| Formula | Symmetry | System | lab value | Theory | Cell volume per atom [Å^3/atom] |
|---|---|---|---|---|---|
| B2 ruthenium monoaluminide | Pm-3m, No. 221 | -1.5% biaxial strain in the (110) plane | unstrained RuAl (Pm-3m): volume 13.39 Å³/atom (diffraction) | PET-MAD-S 1.6 (machine-learned potential) | 13.0 |
| lanthanum osmium hydride (LaOsH6) | R-3m, No. 166 | - | - | SCAN+rVV10 | 9.3 |
| intermetallic MoAl | Pmma, No. 51 | - | - | GGA-PBEsol | 15.0 |
| ordered InTe0.5Se0.5 | Cm, No. 8 | - | - | r²SCAN+D3(BJ) | 33.0 |
| Pt3S4SeTe | Cm, No. 8 | - | - | rVV10 | 21.2 |
| scandium thallium carbide (Sc3TlC) | Pm-3m, No. 221 | - | - | LDA | 17.6 |
| strontium gallium oxide (Sr2GaO4) | I4/mmm, No. 139 | - | - | GGA-PBEsol | 13.4 |
| intermetallic ScRhPt2 | P4/mmm, No. 123 | - | - | HSE | 15.3 |
| intermetallic Ba2Rh2Zn | R-3m, No. 166 | -1.6% biaxial strain in the (0001) plane | - | GGA-PBEsol | 31.3 |
| tantalum vanadium carbide (TaV2C2) | R-3m, No. 166 | - | - | r²SCAN | 11.1 |
| strontium carbonate | R3m, No. 160 | -1% uniaxial strain along [1-100] | unstrained SrCO3 (Pnma): volume 12.84 Å³/atom (diffraction) | r²SCAN+D3(BJ)-ATM | 12.6 |
| zinc-blende InSb | F-43m | +1% uniaxial strain along [110] | unstrained InSb (F-43m): volume 33.85 Å³/atom (diffraction) | HISS | 34.5 |
| Y3Al | Pm-3m | - | - | r²SCAN | 27.4 |
| ordered Ga0.4Al0.6As | Cm, No. 8 | - | - | r²SCAN+D4 | 22.6 |
| cesium erbium sulfide (CsErS2) | R-3m, No. 166 | +2.4% biaxial strain in the (0001) plane | - | GGA-PBEsol | 28.6 |
| LiAgSO4 | I-4 | - | - | HSE | 14.1 |